Compound & Space group & Functional & V/N [Å³ per atom] & experiment \\
\hline
CrMnTe2 & P4/mmm & DFT (PBE) & 23 & - \\
zincblende ZnS & - & DFT (r2SCAN) & 20 & volume 20.51 Å³/atom (diffraction) \\
Fe$_{2}$MnPtNi$_{4}$ & Pmm2 & DFT (PBEsol) & 12 & - \\
WNbVMoO$_{10}$ & Pmm2 & LAK & 14 & - \\